Calculated properties

When PbAl2ZrO6 (Imm2) is calculated with DFT-PBEsol, the ΔH_f is -2.71 eV/atom.

We ran DFT-PBEsol on Nb6AlSiC4 (P-6m2, no. 187) (shear strain of +1.5% between the [11-20] and [1-100] directions) and found that its average distance from each atom to its closest neighbor is 2.276 angstrom, its smallest first-neighbour distance of carbon is 2.158 angstrom and its maximum first-shell bond length around carbon is 2.233 angstrom.

When HfZr2VN4 (Pmm2, no. 25) (under uniaxial strain of -2.4% in the [010] direction) is calculated with DFT-PBE, the cell parameter a is 3.194 angstrom, the lattice parameter b is 4.407 angstrom, the unit-cell parameter c is 6.358 angstrom, the ρ is 8.681 g/cm³, the average distance from each atom to its closest neighbor is 2.188 angstrom and the smallest first-neighbour distance of hafnium is 2.183 angstrom.

When cubic Laves phase Au2Pb (biaxially strained by +3.6% in the (110) plane) is calculated with WC, the calculated energy band gap is 0.00 eV. When unstrained Au2Pb (Fd-3m) is measured, the band gap is 0 eV (a metal, no gap).

We ran DFT (r2SCAN) on marcasite-type RuAs2 (Pnnm) (+1% biaxial strain in the (001) plane) (remark: doubtful) and found that its m_h* (harmonic average over directions) is 0.300 m0.

When MgCdZn2O4 (P3m1, no. 156) is calculated with PBE0@PBE, the calculated smallest direct gap is 2.040 eV.

When GeSi5N8 (Pm) is calculated with DFT-PBEsol, the average volume per atom is 10.8 Å3/atom.

We ran DFT (LDA) on Co4Al3Fe (P4/mmm) (P4/mmm order with 33% unlike pairs) and found that its calculated energy band gap is 0.00 eV.

When Zr3Si3N8 (Pm) is calculated with DFT-PBE, the electron band mass is 0.86 m0.

When LiC (Immm) is calculated with PET-MAD-S 1.6 (machine-learned potential), the average volume per atom is 11.8 Å3/atom. In experiments on LiC (Immm), the volume is 11.99 Å³/atom (diffraction).

When Sc3B5N8 (C2, no. 5) is calculated with DFT-PBE (remark: doubtful), the m_h* (harmonic average over directions) is 2.202 m0.

When ZrSn3S4Se4 (P3m1, no. 156) is calculated with LAK, the m_h* (harmonic average over directions) is 0.318 m0.

When Ni3Sn2Sb2 (C2/m, no. 12) (biaxially strained by +1% in the (001) plane) is calculated with PET-OMat-S (machine-learned potential), the ΔE vs. the undeformed cell is 1.415 meV per atom and the mean in-plane normal stress in the tension-positive convention is 1.238 GPa.

When 10H-zinc sulphide (P63mc, no. 186) (initial structure: P63mc, variant 1) is calculated with DFT-PBEsol, the cell parameter a is 3.783 angstrom, the unit-cell parameter c is 30.92 angstrom, the ρ is 4.222 g/cm³, the average distance from each atom to its closest neighbor is 2.317 angstrom and the shortest interatomic distance involving Zn is 2.316 angstrom. In experiments on it, a = 3.824, c = 31.2 Å (wurtzite 10H). In experiments on ZnS (α, P63mc), the density is 4.087 g/cm³.

When Ba2HfS4 (I4/mmm, no. 139) (biaxially strained by +0.75% in the (100) plane) is calculated with DFT-PBE, the unit-cell parameter c is 15.90 angstrom, the ρ is 4.907 g/cm³, the average distance from each atom to its closest neighbor is 2.690 angstrom, the maximum first-shell bond length around barium is 3.532 angstrom and the strain perpendicular to the (100) plane is -0.327 %. Experimentally, unstrained Ba2HfS4 (I4/mmm) has a = 4.834, c = 15.842 Å (powder X-ray diffraction).

We ran rev-vdW-DF2 on PbZnSe2 (P3m1, no. 156) and found that its m_h* (harmonic average over directions) is 0.454 m0.

We ran DFT-PBEsol on Ti8C5 (R-3m) and found that its average DOS within approximately ±0.4 eV of the Fermi level is 0.505 states/eV per atom.

We ran PBE+D3 on Mg2HgZnO4 (P4mm, no. 99) and found that its calculated energy band gap is 0.00 eV.

We ran vdW-DF-cx on TaTiN2 (Amm2, no. 38) and found that its magnetization M is 0.01 μB per atom.

When BaPbNb2O6 (P4/mmm) (P4/mmm order with 67% unlike pairs) is calculated with DFT (r2SCAN), the average volume per atom is 13.6 Å3/atom.

We ran MACE-MPA-0 (machine-learned potential) on NbAlN2 (P-3m1, no. 164) and found that its min. optical phonon freq. at Γ (imag. as negative) is 149.5 cm⁻¹.

We ran PET-OMAD-S+D3(BJ) (machine-learned potential) on Cu2InGaSe4 (I-4, no. 82) (biaxially strained by +1.5% in the (110) plane) and found that its average volume per atom is 22.4 Å3/atom.

When Hf3Ta2NbC6 (C2/m, no. 12) (biaxially strained by +1% in the (001) plane) is calculated with DFT-PBE, the average volume per atom is 12.0 Å3/atom.

When BiI3 (bismuth iodide) (P-3, no. 147) (+3.6% (0001) biaxial strain, out-of-plane dimension fixed) is calculated with DFT (LDA), the electron band mass is 0.61 m0.